Calculated properties

r²SCAN run on IrLaPd (#74) finished: lattice constant a = 5.437 Å, b = 5.473 Å, unit cell dimension c = 7.797 Å, density = 12.53 g cm⁻³, ⟨d_NN⟩ = 2.885 Å, shortest bond length from La to its first coordination sphere = 3.199 Å
HSE06+D3 run on C6H2Br2N2O (#19), under an applied pressure of 2 GPa finished: lattice constant a = 3.934 Å, b = 6.398 Å, unit cell dimension c = 26.55 Å, density = 2.762 g cm⁻³, ⟨d_NN⟩ = 1.334 Å, shortest bond length from C to its first coordination sphere = 1.079 Å; vs lab value: C6H2Br2N2O (P212121): a = 4.098, b = 6.553, c = 26.857 Å (200 K, diffraction, on the paper's own axes)
r²SCAN run on Ba3Mn2FeO9 (P3m1), -0.75% biaxial strain in the (0001) plane finished: lattice constant a = 5.522 Å, unit cell dimension c = 6.850 Å, density = 6.626 g cm⁻³, ⟨d_NN⟩ = 2.056 Å, shortest bond length from Fe to its first coordination sphere = 1.904 Å, longest Fe bond length in the first coordination shell = 2.089 Å
r²SCAN run on GaLi3N2 (#206) finished: lattice constant a = 9.559 Å, density = 3.607 g cm⁻³, ⟨d_NN⟩ = 2.016 Å, shortest bond length from Li to its first coordination sphere = 2.060 Å, longest Li bond length in the first coordination shell = 2.528 Å; vs lab value: a = 9.605 Å, density = 3.35 g/cm³ (powder)
PBEsol run on AgEuFTe (#129), [110] axis strained uniaxially by -1.5% finished: lattice constant a = 4.190 Å, unit cell dimension c = 9.548 Å, density = 8.054 g cm⁻³, ⟨d_NN⟩ = 2.681 Å, shortest bond length from Te to its first coordination sphere = 2.860 Å, longest Te bond length in the first coordination shell = 2.860 Å
r²SCAN run on BaCu2SnGe (I4mm), -1.2% biaxial strain in the (001) plane finished: lattice constant a = 4.446 Å, unit cell dimension c = 10.98 Å, density = 6.973 g cm⁻³, ⟨d_NN⟩ = 2.699 Å, shortest bond length from Ba to its first coordination sphere = 3.407 Å, longest Ba bond length in the first coordination shell = 4.027 Å
r²SCAN run on O12Pb3SrTi4 (#38) finished: lattice constant a = 7.809 Å, b = 7.800 Å, unit cell dimension c = 8.258 Å, density = 7.215 g cm⁻³, ⟨d_NN⟩ = 2.015 Å
HSE06 run on AsGaSZn (#160), -0.8% equibiaxial strain in (0001) finished: lattice constant a = 3.909 Å, unit cell dimension c = 19.32 Å, density = 4.715 g cm⁻³, ⟨d_NN⟩ = 2.376 Å, shortest bond length from As to its first coordination sphere = 2.405 Å, longest As bond length in the first coordination shell = 2.447 Å
HSE06 run on ordered K0.5Na0.5Sr0.5Ca0.5Br3 (#146) finished: lattice constant a = 7.766 Å, unit cell dimension c = 20.40 Å, density = 3.129 g cm⁻³, ⟨d_NN⟩ = 2.976 Å
r²SCAN run on Cd2O8SiSn2 (#12) finished: lattice constant a = 12.68 Å, b = 3.111 Å, unit cell dimension c = 10.10 Å, density = 6.126 g cm⁻³, ⟨d_NN⟩ = 1.951 Å, interaxial angle β in the conventional cell = 122.7 deg
PBEsol run on As2O6Pb (#162), under an applied pressure of 7.5 GPa finished: lattice constant a = 4.873 Å, unit cell dimension c = 5.287 Å, density = 6.919 g cm⁻³, ⟨d_NN⟩ = 1.910 Å, avg. NN distance at the As site (6 neighbors) = 1.840 Å; vs lab value: As2O6Pb (P-31m) at ambient pressure: density = 6.42 g/cm³ (288 K, specific gravity 15/15 C, crystalline salt); As2O6Pb (PbSb2O6 type, P-31m) at ambient pressure: a = 4.87, c = 5.49 Å
r²SCAN run on F6KRh (#148) finished: lattice constant a = 7.373 Å, unit cell dimension c = 7.200 Å, density = 3.763 g cm⁻³, ⟨d_NN⟩ = 1.991 Å, shortest bond length from K to its first coordination sphere = 2.816 Å, longest K bond length in the first coordination shell = 2.932 Å; vs lab value: a = 7.46 Å (powder XRD)